Computed values

formula; space group; case; method; remark; result; observed
HfTi2SiC4(11-20); P3m1, #156; 6.7 Å film; r²SCAN; -; specific surface energy 1.9 J/m^2; -
Ba2AgGa4Ge3; C222, #21; Zn_Ga (site 1 of 3), 1 in 12; r2SCAN+D3(BJ); -; density of states N(E) averaged over approximately EF ± 0.4 eV 0.307 states/eV per atom; -
Ge2Bi3SbTe8; Cm, #8; -; PET-MAD-S 1.6 (machine-learned potential); doubtful: it includes the strain energy of another functional's geometry; GeSb2Te4–GeBi2Te4 mixing energy (R3m endmembers as reference) 0.012 meV/atom; -
ZnTe(010); Pmmn, #59; 13.2 Å film; GGA-PBEsol; -; calculated lowest direct band-gap energy E_dir 1.556 eV; bulk ZnTe (F-43m): band gap 2.26 eV
Cr8Co; C2/m, #12; -; PBEsol+DMFT; -; calculated bandgap 0.0 eV; -
Ca2Pd2Cu(100); Immm, #71; 8.5 Å film; mBEEF; -; electron work function 3.2 eV; -
La2Pt3Zn4In; P-4m2, #115; neutral Zn_Pt (8-fold site), 30-atom cell; N12; -; density of states N(E) averaged over approximately EF ± 0.4 eV 0.578 states/eV per atom; -
Ba2TiSnO6; Fm-3m; -; r²SCAN; -; volume per atom 13 Å^3/atom; -